Simulation summary

YPd4Ga8 (space group C2/m) was studied in rMS-RPBEl, where its density of states within about 0.4 eV of the Fermi level equals 0.314 states/eV per atom.

La3PdSn3Ge2 (space group #157) was studied in DFT-HSE06, where its density of states within about 0.4 eV of the Fermi level equals 0.476 states/eV per atom.

A neutral Si vacancy defect (Vac_Si) (site 5 of 6) in Si2CGe (space group #25) (48-atom supercell, elemental reference states) was studied in DFT-PBEsol, where its defect formation energy equals -1.01 eV.

A neutral Ca-on-Ru antisite (Ca_Ru) in Ca2RuZn3 (space group #166) (cell size N_atoms = 24) was studied in DFT-PBEsol, where its density of states within about 0.4 eV of the Fermi level equals 0.562 states/eV per atom.

Within optPBE-vdW, a S dopant on an O site (S_O) in Sc3InO (space group #166) (substitution level 1/7) (remark: doubtful: it includes the strain energy of another functional's geometry) is found to have a substitution energy of 3.24 eV.

Li2O (space group P42/mnm) was studied in evGW0@PBEsol, where its calculated band gap equals 5.92 eV. As measured, Li2O (Fm-3m) has a band gap of 8.0 eV.

LaBiO2Se (space group #11) was studied in DFT-r2SCAN, where its energy of formation equals -2.20 eV per atom.

TiV(001) (space group #129) (6.4 Å slab) was studied in DFT (LDA) (remark: doubtful: it includes the strain energy of another functional's geometry), where its surface energy equals 1.65 J/m².